At the SevenNet-0 (machine-learned potential) level, Al1 B1 N2 (R3m) shows a cell volume per atom of 8.2 Å³ per atom.

According to PET-MAD-S 1.6 (machine-learned potential), cubic ZnTe has a cell volume per atom of 28.5 Å³ per atom. In the lab, it shows a volume of 28.22 Å³/atom (diffraction).

According to MACE-MPA-0 (machine-learned potential), Ge3Si (P-4m2) (-3% biaxial strain in the (001) plane) has a cell volume per atom of 21.8 Å³ per atom.

At the r²SCAN level, rock salt SrS shows a cell volume per atom of 27.6 Å³ per atom. In experiments on SrS (Fm-3m), the volume is 27.27 Å³/atom (diffraction).

According to PET-OMAD-S (machine-learned potential), delafossite CuInO₂ has a cell volume per atom of 13.7 Å³ per atom. Experimentally, it has a volume of 13.60 Å³/atom (diffraction).

According to GGA-PBE, hcp Hf has a cell volume per atom of 22.6 Å³ per atom. Experimentally, it has a volume of 22.35 Å³/atom (diffraction).

At the GGA-PBEsol level, AlBAs2 (R3m) (-0.75% biaxial strain in the (0001) plane) shows a cell volume per atom of 17.9 Å³ per atom.

According to GGA-PBE, As1 B2 Bi1 (P-4m2) has a cell volume per atom of 17.2 Å³ per atom.

According to GGA-PBEsol, CaAl2Si2-type BaMg₂As₂ has a cell volume per atom of 26.4 Å³ per atom.

At the r2SCAN+rVV10 level, zinc blende GaAs ((111)-plane biaxial strain: -3%) shows a cell volume per atom of 21.5 Å³ per atom. As measured, unstrained GaAs (F-43m) has a volume of 22.59 Å³/atom (diffraction).

According to rev-vdW-DF2, intermetallic Li₂PdAl (F-43m) has a cell volume per atom of 14.1 Å³ per atom. In the lab, it shows a volume of 13.72 Å³/atom (diffraction).

According to GGA-PBEsol, C15 HfW₂ (Fd-3m) (uniaxially strained by +1% along [111]) has a cell volume per atom of 17.9 Å³ per atom. In the lab, unstrained HfW2 (Fd-3m) shows a volume of 18.28 Å³/atom (diffraction).

According to LDA, bcc Na has a cell volume per atom of 33.2 Å³ per atom. Experimentally, it has a volume of 39.49 Å³/atom (293 K, diffraction).

At the r²SCAN level, intermetallic MgPdBi (F-43m) shows a cell volume per atom of 22.5 Å³ per atom.

At the PET-MAD-S 1.6 (machine-learned potential) level, zinc blende InP (F-43m) (uniaxially strained by +1.2% along [110]) shows a cell volume per atom of 25.8 Å³ per atom. Experiment gives unstrained InP (F-43m) a volume of 25.03 Å³/atom (diffraction).

At the r²SCAN level, B2 VRu (Pm-3m) shows a cell volume per atom of 13.3 Å³ per atom. Experimentally, it has a volume of 13.37 Å³/atom (diffraction).